First-principles data

Q: What does DFT-PBE give for a neutral Y-site vacancy in Y<sub>2</sub>EuSe<sub>4</sub> in I-42d, #122 (28-atom simulation cell)?
A: The total magnetization of the cell is 25 μ_B and the largest local magnetic moment (spin contribution) is 6.524 μ_B.

Task: estimate the HSE06@PBE result for the (11-20) surface of wurtzite AlAs in P63mc (8.0 Å film).
Answer: CBM depth below vacuum 3.6 eV
Experimentally, AlAs (F-43m) has an electron affinity of 3.5 eV (300 K).

Task: estimate the PBE+D3(BJ) result for TaAlTe<sub>4</sub> in P2/m, #10.
Answer: mean atomic volume 27 Å^3/atom

Q: What does MS2 give for the BC<sub>2</sub>N(110) surface in P222<sub>1</sub>, #17 (12.8 Å thick film)?
A: The CBM depth below vacuum is 5.0 eV.

Task: estimate the PBE0 result for rock-salt scandium(III) nitride in Fm-3m, #225.
Answer: theoretical VBM–CBM gap 1.6 eV
As measured, it has a band gap of 0.9 eV.

Q: What does SCAN give for LaCe2Ir9 in R3m (remark: doubtful: it includes the strain energy of another functional's geometry)?
A: The enthalpy of mixing ΔH<sub>mix</sub> from the R-3m end members LaIr<sub>3</sub> and CeIr<sub>3</sub> is 8.994 meV per atom.

Task: estimate the DFT (r2SCAN) result for a (100) film of Ti2SiGe (about 7 Å thick (on the ordered crystal's own axes), with Pt for the outermost Ti).
Answer: mean density of states in a window of roughly ±0.2 eV centred on E<sub>F</sub> 0.634 states/eV per atom

Task: estimate the MACE-MPA-0 (machine-learned potential) result for the (11-20) surface plane of titanium(II) oxide (TiO) in P-6m2, #187 (4.2 Å thick film).
Answer: surface energy 1.4 J/m2

Task: estimate the GFN1-xTB (tight binding) result for MoW3S8 in Imm2.
Answer: theoretical largest gap near E<sub>F</sub> 1.423 eV and theoretical HOMO-LUMO energy gap ΔE<sub>HL</sub> 1.423 eV
In the lab, Mo0.25W0.75S2 (alloy, P63/mmc) shows an optical gap of 1.9 eV (1 layer, reflectance contrast at room temperature).

Task: estimate the PET-OMat-S (machine-learned potential) result for ordered Ga<sub>0.5</sub>Al<sub>0.5</sub>Sb in P-4m2, #115.
Answer: Hill-averaged shear modulus G<sub>H</sub> 29.55 GPa, E<sub>Hill</sub> 73.59 GPa, c<sub>11</sub> 92.33 GPa, c<sub>12</sub> 17.96 GPa, c<sub>13</sub> 34.25 GPa and c<sub>33</sub> 75.39 GPa

Task: estimate the MACE-MPA-0 (machine-learned potential) result for the ordered RuP<sub>0.5</sub>As<sub>0.5</sub>(010) surface in Pmc2<sub>1</sub>, #26 (6.5 Å thick film).
Answer: surface energy 1.7 J/m2

Q: What does DFT-PBEsol give for Y2SSe2 in P-6m2 (under -1% of biaxial strain in the (0001) plane (on the ordered crystal's own axes))?
A: The length of lattice vector a is 4.281 Å and the lattice constant c is 8.953 Å.

Task: estimate the PBEsol+D3(BJ) result for a (111) film of LiZn (about 11 Å thick, with Au for the outermost Li).
Answer: theoretical VBM–CBM gap 0.0 eV

Q: What does DFT (r2SCAN) give for the In<sub>5</sub>P<sub>2</sub>AsSb<sub>2</sub>(11-20) surface in R3m, #160 (4.4 Å thick film)?
A: The ionization energy is 5.3 eV.

Q: What does PBE+D3(BJ) give for a freestanding sheet of Sn<sub>2</sub>HfS<sub>5</sub>Se in Cm, #8 (1 layer thick)?
A: The cleavage energy E<sub>cl</sub> is 0.3 J/m2.

Task: estimate the SCAN result for rock-salt stannous telluride (remark: doubtful: it includes the strain energy of another functional's geometry).
Answer: ΔE<sub>f</sub> -0.2 eV per atom
Measurements on it find a formation enthalpy of -61.3 kJ/mol (298 K).

Task: estimate the DFT (r2SCAN) result for Cs<sub>2</sub>SiCl<sub>6</sub> in Fm-3m, #225.
Answer: ρ 3.109 g/cc, mean nearest-neighbour (NN) spacing 2.545 Å, length of lattice vector a 10.27 Å and mean Cl NN distance 2.231 Å

Q: What does PBE+D3(BJ) give for a freestanding sheet of diarsenic triselenide (As<sub>2</sub>Se<sub>3</sub>) in C2/m, #12 (3-layer)?
A: The ionization energy is 5.1 eV.

Task: estimate the PET-OMat-S+D3(BJ) (machine-learned potential) result for the t-zirconium(IV) oxide(100) surface (8.9 Å thick film).
Answer: surface energy 1.8 J/m2
Measurements on ZrO2 (tetragonal, P42/nmc) find a mean surface energy of 0.9 J/m² (nanostructure, surface enthalpy, nanocrystalline samples, area from XRD crystallite size, oxide melt solution calorimetry).

Task: estimate the PBE+D3(BJ) result for a freestanding sheet of ordered In<sub>0.5</sub>Ga<sub>0.5</sub>Se in P-3m1, #164 (1 layer thick).
Answer: theoretical VBM–CBM gap 1.6 eV

Q: What does LAK give for a Ge substitutional on Ni in NiPdPtFe in Pmmm, #47 (25% Ge substitution)?
A: The mean density of states in a window of roughly ±0.4 eV centred on E<sub>F</sub> is 0.683 states/eV per atom, the spin polarization near the Fermi level is -65.15 %, the total magnetization of the cell is 18.83 μ_B and the largest local magnetic moment (spin contribution) is 3.532 μ_B.

Q: What does DFT-PBEsol give for GaScO<sub>3</sub> in C2/m, #12?
A: The electron effective mass is 0.43 m_0.

Task: estimate the DFT-PBEsol result for a neutral Zn-site vacancy (site 2 of 3) in Zn<sub>3</sub>Mg<sub>3</sub>S<sub>5</sub>Se in P3m1, #156 (48-atom simulation cell).
Answer: mean outward NN displacement Δr around the defect 0.060 Å and maximum host-atom displacement Δr<sub>max</sub> 0.172 Å

Task: estimate the DFT-PBEsol result for a neutral Ta vacancy (site 2 of 2) in KLiTa2O6 in C2 (30-atom cell, from the pure elements).
Answer: formation energy E<sub>f</sub> 16.3 eV